Computed values

In the lab, NNb (hexagonal epsilon, P63/mmc) shows a shear modulus of 201 GPa (ceramic, 300 K, ultrasonic measurements). In the lab, NNb (hexagonal epsilon-NNb, P63/mmc) shows a Poisson's ratio of 0.272 (ceramic, 300 K, ultrasonic interferometry), a longitudinal speed of sound of 8.77 km/s (ceramic, 300 K, ultrasonic interferometry) and a transverse speed of sound of 4.91 km/s (ceramic, 300 K, ultrasonic interferometry). In the lab, NNb (ε, hexagonal, P63/mmc) shows a Young's modulus of 480 GPa.
Q: What does SevenNet-0 (machine-learned potential) give for NNb (space group P6₃mc)?
A: The shear modulus (Hill average) is 40.08 GPa, the Young's modulus (Hill average) is 112.8 GPa, the energy relative to the WC type structure is 244.3 meV/atom, the Poisson's ratio (Hill average) is 0.407, the longitudinal speed of sound in a polycrystal is 6.220 km/s and the transverse speed of sound in a polycrystal is 2.461 km/s.